Calculated properties

compound, space group, case, method, remark, result, expt.
MgSiN2, P3m1, "(11-20) surface, 7.8 Å film", DFT (PBE), -, ionization energy 4.8 eV, -
AuInSn, C2/m, -, r2SCAN meta-GGA, -, volume 24 Å³/atom, -
Al₂As₄Ga₃Sb, Cm, "substitutional P impurity at the As site (site 2 of 4), substituted fraction x = 1/12", HSE06+D3(BJ), -, computed widest gap near the Fermi level 0.477 eV; computed gap between filled and empty levels 0.477 eV, -
(100)-oriented SiVZr surface, P4/nmm, film thickness 9.2 Å, DFT (PBE), -, work function 3.9 eV, -
CrO₂Sr, P4/mmm, "substitutional Sb impurity at the Cr site, substituted fraction x = 1/8", DFT (PBE), -, lattice constant a 4.038 Å; lattice constant c 3.463 Å; mean distance from the doped site to its 4 nearest neighbours 2.148 Å; change in volume per atom 2.683 %, -
beta-Ga2O3, C2/m, "(100) surface, 17.9 Å film", DFT-LDA, -, electron affinity 5.2 eV, "electron affinity 4 eV (single crystal, (100) face, photoemission spectroscopy)"
Hf2ZrS3Se3, -, sheet, WC, doubtful, electron affinity 5.1 eV, -
platinum(IV) sulfide, P-3m1, "two-dimensional crystal, 1-layer-thick film", optB88-vdW, -, ionization energy 6.3 eV, -
(001)-oriented HfSe₄V surface, P2₁/c, film thickness 11.9 Å, HSE06 hybrid DFT, -, net moment 0.2 μB/atom, -
AsF₄N₂P, Cm, "substitutional O impurity at the N site (site 1 of 2), substituted fraction x = 1/6", PBE+D3(BJ), -, lattice constant a 5.616 Å; lattice constant b 8.688 Å; lattice constant c 4.979 Å; mean distance from the doped site to its 2 nearest neighbours 1.840 Å; change in volume per atom 2.373 %, -
(010)-oriented CoFe₂Mn₂ surface, Cm, film thickness 4.8 Å, MEAM (force field), -, surface energy 1.9 J/m2, -
(11-20)-oriented LGSe surface, R3m, film thickness 4.1 Å, DFT (PBEsol), -, ionization energy 6.3 eV, -